* Pd3Si in Pm-3m, on the lattice of Ni3Si: r2SCAN elastic tensor component C<sub>44</sub> 323.3 GPa, Hill-averaged Poisson ratio 0.366, aggregate compressional wave velocity V<sub>P</sub> 8.830 km s⁻¹, speed of sound (shear waves, polycrystal) 4.065 km s⁻¹, Debye characteristic temperature from elastic data 624.8 K
* AuCu3-type TmIn<sub>3</sub>: PBEsol V/N 23.6 Å³/atom [experiment: volume 23.53 Å³/atom (diffraction)]
* Bi2 In1 Te4 in R-3m, rhombohedral, ordered R-3m structure with 20% unlike-atom pairs: GFN1-xTB (tight binding) (remark: doubtful: it includes the strain energy of another functional's geometry) energy per atom referenced to the R-3m-ordered phase with 40% unlike pairs 66.86 meV atom⁻¹
* CuNi2AuIn2 in Cmmm: LDA electronic density of states near the Fermi level (within about 0.2 eV) 0.506 states/eV per atom
* Mg4VO5 in I4/m, spins up-up-down: r²SCAN-L total magnetic moment per atom 0.10 μB/atom
* Au3 Co1 Sn4 in P-3m1, trigonal: r2SCAN density 11.11 g/cm3, mean distance to the closest neighbouring atom 2.694 Å, cell length a 4.181 Å, unit cell dimension c 11.10 Å, mean distance between the gold site and the 8 closest atoms 2.840 Å
* As1 Mn1 Mo1 in P4/nmm, tetragonal, under uniaxial strain of +3% in the [100] direction: PBEsol total magnetic moment per atom 0.00 μB/atom
* chalcopyrite MgGeAs<sub>2</sub>, external pressure of 1 GPa: DD-PBE0 theoretical minimum direct energy gap 1.285 eV